First-principles data

Task: estimate the r²SCAN+D3(BJ) result for C18H16Cl2N4Pd in #2 (external pressure of 0.5 GPa) (remark: doubtful).
Answer: hole conductivity effective mass (directional harmonic mean) 6.217 m_e

Q: What does PBEsol+D3(BJ) give for SiSe2 in #164 (ε_biax = +2.25% in the (0001) plane)?
A: The calculated direct band gap is 1.198 eV.

Q: What does GW (G₀W₀@PBE) give for Ga2CuAgO4 in P-6m2?
A: The calculated bandgap is 1.17 eV.

Task: estimate the DFT (PBEsol) result for CaLaPd2As2 in P-3m1 (-0.75% biaxial strain in the (0001) plane).
Answer: mean atomic volume 21.1 A^3/atom

Task: estimate the HSE06 hybrid DFT result for Ru3CoCu6Al2 in #8 (remark: doubtful).
Answer: mean atomic volume 12.7 A^3/atom

Q: What does OFR2 give for Nb2MnAu9 in #123 (remark: doubtful: the run may have ended in a false, metastable or unconverged electronic or spin state)?
A: The near-Fermi-level density of states (DOS, window half-width ≈ 0.4 eV) is 1.218 states/eV per atom and the spin polarization near the Fermi level is -10.31 %.

Task: estimate the r2SCAN meta-GGA result for YCuF6 in #166.
Answer: magnetic moment 0.25 μB per atom

Task: estimate the HSE06+D3(BJ) result for EuOBr in #129.
Answer: largest on-site spin moment 5.913 μB

Q: What does WC give for MgZrPd2 in #225?
A: The formation energy per atom is -0.70 eV/atom.

Task: estimate the HSE06+D3 result for H4GeNCl3 in #146.
Answer: calculated bandgap 3.66 eV

Q: What does HSE06 hybrid DFT give for Co4Fe3Ni in P-4m2?
A: The calculated bandgap is 0.00 eV.

Task: estimate the HSE06 hybrid DFT result for Ba2CoOsO6 in P4/mmm (P4/mmm order with 33% unlike pairs).
Answer: near-Fermi-level density of states (DOS, window half-width ≈ 0.4 eV) 0.143 states/eV per atom, spin polarization near the Fermi level 76.74 % and largest on-site spin moment 2.129 μB

Q: What does DFT-LDA give for C5FeO5 in #15?
A: The electron effective mass is 4.76 m_e.

Q: What does r2SCAN meta-GGA give for PtNi in #166?
A: The magnetic moment is 0.56 μB per atom.
Experiment gives PtNi (disordered, Fm-3m) a saturation moment per atom of 0.25 μB (disordered, vibrating sample magnetometer).

Q: What does optB88-vdW give for IrGa4Al in I4/mcm (-3.6% biaxial strain in the (001) plane) (remark: doubtful: the average over energy may be far from the value at the Fermi level itself, and can even change the other way)?
A: The near-Fermi-level density of states (DOS, window half-width ≈ 0.4 eV) is 0.373 states/eV per atom.

Task: estimate the r2SCAN meta-GGA result for Ti3Nb2Cr2 in C2/m.
Answer: calculated bandgap 0.00 eV

Q: What does r2SCAN meta-GGA give for RbCoC4O4 in #82?
A: The mean atomic volume is 17.3 A^3/atom.
When RbCoC4O4 (C2/c) is measured, the volume is 19.09 Å³/atom (diffraction).

Q: What does DFT (PBEsol) give for NbCoNiAl in #216 (ε_biax = -0.5% in the (001) plane)?
A: The near-Fermi-level density of states (DOS, window half-width ≈ 0.2 eV) is 1.009 states/eV per atom, the average band velocity magnitude at EF is 2.123 10⁵ m/s, the spin polarization near the Fermi level is -21.37 %, the largest on-site spin moment is 0.459 μB, the MCA energy (positive for easy-axis anisotropy) is -0.003 meV per atom and the K_MCA (> 0 for an easy axis) is -0.036 MJ/m³.

Task: estimate the PBE0 result for GeSe2 in #14.
Answer: calculated bandgap 3.28 eV
In the lab, GeSe2 (amorphous) shows an optical gap of 2.25 eV.

Task: estimate the MACE-MPA-0 (machine-learned potential) result for PdCo3SiGe3 in #8.
Answer: frequency of the lowest Γ-point optical mode (negative values denote imaginary frequencies) 51.67 cm^-1

Task: estimate the DFT (PBEsol) result for RuCu3Al6 in #156.
Answer: near-Fermi-level density of states (DOS, window half-width ≈ 0.2 eV) 0.205 states/eV per atom

Q: What does r2SCAN meta-GGA give for BaAg2MnS4 in #23 (remark: doubtful: it includes the strain energy of another functional's geometry)?
A: The formation energy per atom is -0.90 eV/atom.

Task: estimate the r2SCAN meta-GGA result for Hf2MoGe2 in #127.
Answer: formation energy per atom -0.66 eV/atom

Q: What does r2SCAN meta-GGA give for Zr2Ni12Si7 in P-3 (-2.4% biaxial strain in the (11-20) plane)?
A: The near-Fermi-level density of states (DOS, window half-width ≈ 0.4 eV) is 0.478 states/eV per atom, the elastic strain energy is 13.54 meV per atom and the average of the two in-plane principal stresses (tension taken as positive) is -7.522 GPa.